Calculated properties

We ran r2SCAN+D3(BJ)-ATM on In5P2As2Sb (Cm) and found that its heat of formation is -0.32 eV per atom. When antimony monohydride (Ama2) is calculated with vdW-DF2 (remark: doubtful: it relaxed to a cell whose proportions differ from the given one's by over 8%), the atomic volume is 25.1 Å^3/atom. When TaGe (Pnma) is calculated with DFT-PBEsol, the atomic volume is 16.3 Å^3/atom. We ran DFT-r2SCAN on HfRuIrAl (F-43m) (ε_[111] = +1%, uniaxial) and found that its atomic volume is 15.3 Å^3/atom. When RbAsS2 (Cc) is calculated with DFT-r2SCAN, the ε_s is 7.2. When In3Al2Ga2SbAs6 (Cm) is calculated with GW (G₀W₀@r2SCAN), the calculated electronic band gap is 0.93 eV. When Cu3Au-type TiIr3 is calculated with HSE12s (remark: without LO-TO splitting), the highest Γ-point phonon frequency is 209 cm-1. We ran r2SCAN+rVV10 on Mo2Pt2Se7Te (P3m1) (cell parameters taken from Zr2Pt2Se7Te) and found that its mean nearest-neighbor separation is 2.585 Å and its Mo-site bond length averaged over the 6 nearest neighbours is 2.614 Å. We ran PBEsol+DMFT on PtPdSe4 (P21/c) and found that its largest long-lived d-shell local moment in the paramagnetic state is 0.000 Bohr magnetons and its max. d-shell μ_inst is 0.811 Bohr magnetons. We ran DFT-PBEsol on Au2AlGaS4 (I-4) and found that its electron effective mass is 0.08 mₑ. When CsYCdCl6 (P312) is calculated with DFT-r2SCAN (remark: doubtful), the directionally averaged hole effective mass (harmonic mean) is 7.184 mₑ. When MoAl2 (Cmmm) is calculated with PBEsol+DMFT, the largest long-lived d-shell local moment in the paramagnetic state is 0.269 Bohr magnetons, the max. d-shell μ_inst is 1.718 Bohr magnetons and the quasiparticle mass enhancement 1/Z is 1.259. When Al3BP3As (Pmm2) (+1% biaxial strain in the (001) plane, other dimensions held) is calculated with ωB97X, the calculated direct band gap is 6.138 eV. When Fe2Co4AlGaC2 (I4/mmm) is calculated with PBEsol+SOC (remark: doubtful: it includes the strain energy of another functional's geometry), the E_mix (ref. FeCo2AlC and FeCo2GaC, both P4/mmm) is 1.514 meV/atom. We ran HISS on MoZn2Al (P4/mmm) (+3% shear strain between [100] and [001]) (remark: without LO-TO splitting) and found that its highest Γ-point phonon frequency is 342 cm-1. When NbVRh2Pt2Zn2 (C222) is calculated with DFT-r2SCAN, the mean density of states in a window of roughly ±0.2 eV centred on E_F is 0.402 states/eV per atom, the spin polarization P close to the Fermi level is 13.39 % and the maximum spin magnetic moment on a single atom is 1.127 Bohr magnetons. We ran HISS on TaSn (I4/mmm) and found that its calculated electronic band gap is 0.00 eV. Measurements on GeO2 (P3121) find a volume of 13.53 Å³/atom (diffraction). When alpha-quartz germanium(IV) oxide is calculated with DFT-HSE06, the atomic volume is 14.1 Å^3/atom. When YFI2 (P63/mmc) is calculated with LDA (VWN), the electron effective mass is 0.71 mₑ. When CuAl3P2Te2 (P-4m2) is calculated with PET-OMat-S+D3(BJ) (machine-learned potential), the lowest optical phonon frequency at Γ (imaginary shown as negative) is 48.53 cm-1. We ran DFT-HSE06 on Al4PAs3 (R3m) ((0001)-plane biaxial strain: +2%, cell clamped out of plane) and found that its calculated direct band gap is 2.567 eV. When MgBeZn4Te6 (P3m1) is calculated with PBEsol+U, the directionally averaged hole effective mass (harmonic mean) is 0.323 mₑ. When CaNi3ZnAl (P2/m) (-1.5% axial strain along [100] at fixed cross-section) is calculated with HISS, the calculated electronic band gap is 0.00 eV. We ran DFT-r2SCAN on LaNiZnGe (R3m) and found that its in-plane ρλ product is 13.11 10⁻¹⁶ Ω m² and its ρλ along the c-axis is 18.56 10⁻¹⁶ Ω m².